DFT results

DFT (r2SCAN) predicts that CuAg2VS3Se in Cm has a calculated smallest direct gap of 1.130 eV.
WC gives tetragonal CaTiO3 in I4/mcm (ε_[100] = +2.4%, uniaxial) a calculated smallest direct gap of 2.226 eV. Experiment gives unstrained CaTiO3 (orthorhombic perovskite, Pnma) a smallest direct gap of 3.5 eV (Gamma-Gamma, approximate).
r²SCAN+D3(BJ) gives C20H28O4 in P-1 a calculated smallest direct gap of 3.075 eV.
hybrid DFT (HSE06) gives hexagonal WSi2 (ε = +1.6% along [1-100], all other strain components zero) a calculated smallest direct gap of 1.087 eV.
GLLB-SC gives Li9BiSb2 in Immm (-0.75% equibiaxial strain in (001)) a calculated smallest direct gap of 1.516 eV.
HLE17 predicts that GeSb6S10 in R-3m (at 1.5 GPa) has a calculated smallest direct gap of 0.816 eV.
hybrid DFT (HSE06) gives Ca2ScTaO6 in Fm-3m (remark: doubtful: two programs disagree under PBEsol) a calculated smallest direct gap of 4.761 eV.
hybrid DFT (HSE06) gives Ag2ZnSnSe2Te2 in C2 a calculated smallest direct gap of 0.541 eV.
DFT-PBEsol gives Zn4InAlO7 in P63/mmc (ε_[1-100] = -1.6%, uniaxial) a calculated smallest direct gap of 1.219 eV.
TPSS gives Y3Ta2N5O2 in I4/mmm a calculated smallest direct gap of 0.539 eV.
DFT (LDA) gives TeO2 in C2/c (+3% shear deformation between [100] and [010]) a calculated smallest direct gap of 3.276 eV. In experiments on unstrained TeO2 (alpha-TeO2 (paratellurite), P41212), the smallest direct gap is 3.79 eV (powder, diffuse reflectance spectroscopy).
hybrid DFT (HSE06) gives PbTi2SnO6 in Fm-3m (at 4 GPa) a calculated smallest direct gap of 2.242 eV.
RS-DDH gives GeS2 in I-42d (ε_[001] = -1.5%, uniaxial) a calculated smallest direct gap of 4.205 eV.
hybrid DFT (HSE06) predicts that Cu4AlGa2BS8 in C2 (-1.5% equibiaxial strain in (001)) has a calculated smallest direct gap of 2.851 eV.
HSE06+D3 gives β-InSe (at 1 GPa) a calculated smallest direct gap of 1.247 eV. When InSe (P63/mmc) at ambient pressure is measured, the band gap is 1.34 eV (single crystal, 17 K, optical absorption edge).
GW (G₀W₀@r²SCAN) predicts that YScO3 in Pnma (ε = -3% along [001], all other strain components zero) has a calculated smallest direct gap of 6.988 eV and a median energy of the optical transitions of 11.07 eV.